Computed values

When CdSe (P63mc) is measured, the formation enthalpy is -143 kJ/mol (298 K, experimental value quoted from handbooks). Within SCAN+rVV10, cadmium selenide (CdSe) (space group P6<sub>3</sub>/mmc) (NiAs-type before relaxation) is found to have a formation energy from the elements of -0.55 eV/atom.

C6H9N3S2 (space group P21) was studied in rVV10, where its V/N equals 11.5 Å³ per atom.

Mn<sub>2</sub>Ag<sub>5</sub>Ga (space group Pbam) was studied in HSE06 (remark: not the ground state), where its calculated bandgap energy equals 0.00 eV.

Ba<sub>3</sub>Sr<sub>5</sub>Ti<sub>8</sub>O<sub>24</sub> (space group P4/mmm) (+1.5% biaxial strain parallel to (110)) was studied in r2SCAN, where its energy relative to the unstrained structure equals 5.871 meV atom⁻¹ and its mean in-plane stress σ<sub>∥</sub> (positive = tensile) equals 5.346 GPa.

When C20H17ClN2O4 (P1) is measured, a = 5.711, b = 9.011, c = 9.451 Å (single crystal, 296 K, single-crystal X-ray diffraction, on the paper's own axes). Within rVV10, C<sub>20</sub>H<sub>17</sub>ClN<sub>2</sub>O<sub>4</sub> (space group P1) (at a pressure of 1.5 GPa) is found to have a cell parameter a of 5.242 Å, a b of 8.893 Å, a c of 9.151 Å, a density of 1.625 g/cm³, a mean nearest-neighbour distance of 1.170 Å and a shortest O nearest-neighbour distance of 1.467 Å.

Within PBEsol, wurtzite InN (space group P63mc) is found to have a lowest optical-branch frequency at the BZ center (negative for an imaginary mode) of 83.70 1/cm.

C20H8F2Mn2O8S2 (space group P-1) was studied in r2SCAN (remark: doubtful), where its effective mass of electrons equals 7.24 m_e.

Within r2SCAN, Na<sub>4</sub>CuBr<sub>5</sub> (space group R3m) is found to have a reciprocal of the direction-averaged inverse hole effective mass of 1.544 m_e.